Calculated properties

When tetragonal Sn<sub>2</sub>ZnSr<sub>2</sub>OS<sub>6</sub> (P-42<sub>1</sub>m) is calculated with r²SCAN+rVV10, the calculated VBM–CBM gap is 2.45 eV. When it is measured, the band gap is 3.52 eV (tetragonal). We ran r²SCAN0 on monoclinic VAlTe<sub>2</sub>O<sub>8</sub> (P2<sub>1</sub>/c) (lattice parameters and atomic positions from r2SCAN+rVV10) and found that its calculated VBM–CBM gap is 4.90 eV. Measurements on it find a band gap of 2.9 eV (UV-vis diffuse reflectance). When ThO2 (Fm-3m) (on the r2SCAN structure) is calculated with HSE06 hybrid DFT, the calculated VBM–CBM gap is 6.12 eV. As measured, ThO2 (Fm-3m) has a band gap of 5.4 eV (fluorite (cubic), single crystal, spectroscopic ellipsometry). When orthorhombic SnGaKSe<sub>4</sub> (I222) is calculated with AM05, the calculated VBM–CBM gap is 1.77 eV. As measured, SnGaKSe4 (γ, cubic, Pa-3) has a band gap of 2.1 eV. When inverse spinel Fe<sub>2</sub>NiO<sub>4</sub> (Imma) (structure from r2SCAN with a Hubbard U correction) is calculated with HSE06 hybrid DFT, the calculated VBM–CBM gap is 2.59 eV. We ran PBE+D3 on pyrophanite (MnTiO3) (R-3) (remark: D3 may have made this false) and found that its calculated VBM–CBM gap is 1.45 eV. When monoclinic Mo<sub>2</sub>S<sub>3</sub> (P2<sub>1</sub>/m) is calculated with vdW-DF2, the calculated VBM–CBM gap is 0.00 eV. We ran HSE06+D3 on monoclinic GdCd<sub>4</sub>O<sub>10</sub>B<sub>3</sub> (Cm) and found that its calculated VBM–CBM gap is 3.79 eV. We ran HSE06+D3 on olivine-type Mg<sub>2</sub>GeSe<sub>4</sub> and found that its calculated VBM–CBM gap is 2.39 eV. When Mg2GeSe4 (Pnma) is measured, the band gap is 2.02 eV (orthorhombic, single crystal). We ran G0W0@r²SCAN on cubic BAs (with r2SCAN cell and atomic positions) and found that its calculated VBM–CBM gap is 2.07 eV. When it is measured, the band gap is 1.81 eV (cubic). We ran HSE06, corrected for spin-orbit coupling on Na3As-type Na<sub>3</sub>Sb and found that its calculated VBM–CBM gap is 0.80 eV. Measurements on it find a band gap of 1.1 eV (hexagonal, n-type photocathode). When triclinic Pb<sub>2</sub>V<sub>2</sub>O<sub>11</sub>Se<sub>2</sub> (P-1) (with r2SCAN cell and atomic positions) is calculated with B3LYP, the calculated VBM–CBM gap is 3.99 eV. In the lab, Pb2V2O11Se2 (triclinic) shows a band gap of 2.39 eV. When trigonal Ta<sub>2</sub>MgBa<sub>3</sub>O<sub>9</sub> (P-3m1) (with r2SCAN cell and atomic positions) is calculated with QSGW with the vertex, the calculated VBM–CBM gap is 6.25 eV. We ran rVV10 on orthorhombic Nb<sub>3</sub>KO<sub>8</sub> (Cmcm) and found that its calculated VBM–CBM gap is 2.58 eV. Experiment gives it an optical gap of 3.06 eV (solid-state synthesis, photocatalyst powder). We ran r²SCAN0 on ilmenite TiNiO<sub>3</sub> and found that its calculated VBM–CBM gap is 5.71 eV. We ran revTPSS on triclinic AgPdI3O9 (P-1) (remark: it relaxed far from the starting structure) and found that its calculated VBM–CBM gap is 1.61 eV. When tetragonal CsAuCl3 perovskite (I4/mmm) (on the r2SCAN+rVV10 structure) is calculated with G0W0@r²SCAN, plus r²SCAN's shift by spin-orbit coupling, the calculated VBM–CBM gap is 1.11 eV. When triclinic CuCsS<sub>6</sub> (P-1) is calculated with PBE+D3, the calculated VBM–CBM gap is 0.83 eV. Experimentally, it has a band gap of 2.2 eV. We ran HSE06 hybrid DFT on downeyite (SeO<sub>2</sub>) and found that its calculated VBM–CBM gap is 5.18 eV. When spinel Ga<sub>2</sub>ZnO<sub>4</sub> is calculated with HSE06 hybrid DFT, the calculated VBM–CBM gap is 4.39 eV. When α-GeS is calculated with GGA-PBEsol, the calculated VBM–CBM gap is 0.82 eV. In the lab, it shows a band gap of 1.65 eV (orthorhombic, direct). When β-CdTeO<sub>3</sub> (Pnma) is calculated with HSEsol, the calculated VBM–CBM gap is 3.82 eV. When CdTeO3 (phase not stated) is measured, the band gap is 3.9 eV (direct). When scheelite-type WBaO<sub>4</sub> (I4<sub>1</sub>/a) (with r2SCAN cell and atomic positions) is calculated with B3LYP, the calculated VBM–CBM gap is 6.65 eV. We ran r2SCAN meta-GGA on cubic SiI<sub>4</sub> (Pa-3) and found that its calculated VBM–CBM gap is 3.15 eV.